{"formula": "AgInBi", "sg": "Imm2", "xc": "SCAN", "D(E) averaged from about 0.2 eV below to about 0.2 eV above E_F [states/eV per atom]": 0.402, "average Fermi velocity [10⁵ m/s]": 10.36}
{"formula": "TiB", "sg": "P4/mmm", "expt.": "TiB (Pnma): volume = 10.67 Å³/atom (diffraction)", "xc": "GGA-PBE", "volume per atom [Å3/atom]": 10.6}
{"formula": "RuCoNi", "sg": "P3m1", "xc": "GGA-PBE", "volume per atom [Å3/atom]": 12.1}
{"formula": "Ni6TaGeSi", "sg": "P-6", "xc": "MACE-MPA-0 (machine-learned potential)", "volume per atom [Å3/atom]": 12.0}
{"formula": "PdPtNi2Si4", "sg": "Pm", "xc": "BLYP", "volume per atom [Å3/atom]": 14.8}
{"formula": "Mn2CoPd", "sg": "P4/mmm", "xc": "LDA", "D(E) averaged from about 0.2 eV below to about 0.2 eV above E_F [states/eV per atom]": 0.660, "average Fermi velocity [10⁵ m/s]": 2.981, "largest atomic spin magnetic moment [Bohr magnetons]": 3.382}
{"formula": "Cu2Se", "sg": "Pn-3m", "xc": "r²SCAN", "C11 [GPa]": 55.40, "C12 [GPa]": 58.04, "C44 [GPa]": 0.61}
{"formula": "CaMgNH", "sg": "C2", "xc": "LDA", "remark": "doubtful: it includes the strain energy of another functional's geometry", "ΔE vs. I-4m2 order [meV atom⁻¹]": -77.15}
{"formula": "Ba3TaTi2O9", "sg": "P4/mmm", "xc": "LAK", "remark": "doubtful", "D(E) averaged from about 0.4 eV below to about 0.4 eV above E_F [states/eV per atom]": 0.203}
{"formula": "ScZnAlO4", "sg": "R3m", "case": "-1% (0001) biaxial strain", "xc": "GGA-PBEsol", "E_strain [meV atom⁻¹]": 2.131, "average of the two in-plane principal stresses (tension taken as positive) [GPa]": -3.258}
{"formula": "NiAu4", "sg": "Im-3m", "case": "lattice fixed to that of NiHg4", "xc": "r²SCAN", "remark": "doubtful", "D(E) averaged from about 0.2 eV below to about 0.2 eV above E_F [states/eV per atom]": 0.666}
{"formula": "SnZn3O4", "sg": "P3m1", "xc": "GGA-PBE", "remark": "doubtful: the gap is so narrow that the bands may be inverted", "hole effective mass (harmonic mean over directions) [mₑ]": 0.900}
{"formula": "KLaTi2O6", "sg": "Amm2", "case": "+1% (001) biaxial strain", "xc": "PET-MAD-S 1.6 (machine-learned potential)", "volume per atom [Å3/atom]": 12.1}
{"formula": "GaAlNSb", "sg": "P3m1", "xc": "SevenNet-l3i5 (machine-learned potential)", "E_form [eV per atom]": -0.03}
{"formula": "Ga4PN3", "sg": "P-43m", "xc": "GGA-PBEsol", "volume per atom [Å3/atom]": 13.3}
{"formula": "ordered Hf0.25Zr0.75S2", "sg": "Pmm2", "xc": "HSE06@PBE", "calculated electronic band gap [eV]": 1.88}
{"formula": "MoWNi", "sg": "P3m1", "xc": "EAM (force field)", "remark": "without LO-TO splitting", "highest phonon wavenumber at q = 0 (without LO–TO splitting) [cm^-1]": 211}
{"formula": "zinc blende aluminum phosphide", "sg": "F-43m", "expt.": "band gap = 2.45 eV (300 K, indirect)", "xc": "GW (G₀W₀@PBE)", "calculated electronic band gap [eV]": 2.31}
{"formula": "Ni (nickel)", "expt.": "saturation moment per atom = 0.6 μB (bulk)", "xc": "PW91", "net magnetic moment μ [μ_B/atom]": 0.63}
{"formula": "AuScSn2O6", "sg": "Pmm2", "case": "at 2.5 GPa", "xc": "GGA-PBEsol", "m_e* [mₑ]": 0.28}
{"formula": "Sr2FeI6", "sg": "Fm-3m", "xc": "MACE-MPA-0 (machine-learned potential)", "volume per atom [Å3/atom]": 38.4}
{"formula": "CdSnO2", "sg": "Pm", "case": "lattice fixed to that of MgSnO2", "xc": "PBE+D3(BJ)", "mean NN distance [Å]": 2.132, "⟨d⟩ from the Cd site to its 4 NNs [Å]": 2.419}
{"formula": "La3TaO7", "sg": "Cmmm", "case": "+1% biaxial strain in the (001) plane", "xc": "GGA-PBE", "remark": "doubtful", "hole effective mass (harmonic mean over directions) [mₑ]": 1.496}
{"formula": "full-Heusler VFe2Al", "xc": "GGA-PBE", "E_form [eV per atom]": -0.42}
{"formula": "ordered K0.5Na0.5Fe2As2", "sg": "Cmmm", "case": "magnetic moments reversed on every other (001) plane", "xc": "GGA-PBE", "volume per atom [Å3/atom]": 19.2}
{"formula": "TiN (titanium nitride)", "case": "lattice fixed to that of HfN", "expt.": "unstrained TiN (Fm-3m): Poisson's ratio = 0.25, longitudinal speed of sound = 9.4 km/s (Brillouin scattering), transverse speed of sound = 5.72 km/s (Brillouin scattering), Debye temperature = 650 K; unstrained TiN (cubic, Fm-3m): C44 = 163 GPa", "xc": "GGA-PBE", "C44 [GPa]": 130.3, "Poisson's ratio (Voigt–Reuss–Hill average)": 0.160, "aggregate compressional wave velocity V_P [km s⁻¹]": 7.411, "S-wave velocity of the polycrystalline material [km s⁻¹]": 4.715, "θ_D from the mean sound velocity [K]": 682.6}
{"formula": "ordered ZnS0.5Se0.5", "sg": "P3m1", "case": "[11-20] axis strained uniaxially by +0.75%", "xc": "HSE06@PBE", "calculated electronic band gap [eV]": 2.36}
{"formula": "Pd2Au3Cu2Si3", "sg": "P2/m", "case": "ε = +1.6% along [010], all other strain components zero", "xc": "GGA-PBEsol", "E_strain [meV atom⁻¹]": 2.165, "uniaxial stress σ (positive in tension) [GPa]": 2.926}
{"formula": "LaMnAsBi", "sg": "I4/mmm", "xc": "GGA-PBE", "D(E) averaged from about 0.2 eV below to about 0.2 eV above E_F [states/eV per atom]": 1.115, "largest atomic spin magnetic moment [Bohr magnetons]": 3.213}
{"formula": "ScBP2", "sg": "P-3m1", "case": "-0.75% uniaxial strain along [0001]", "xc": "PBE+D3(BJ)", "volume per atom [Å3/atom]": 13.8}
{"formula": "vacancy-ordered double perovskite rubidium hafnium chloride", "sg": "Fm-3m", "xc": "GGA-PBEsol", "volume per atom [Å3/atom]": 28.4}
{"formula": "ordered YSc0.5In0.5N2", "sg": "I4/mmm", "case": "-1% (110) biaxial strain", "xc": "GGA-PBE", "E_strain [meV atom⁻¹]": 3.035, "average of the two in-plane principal stresses (tension taken as positive) [GPa]": -3.620}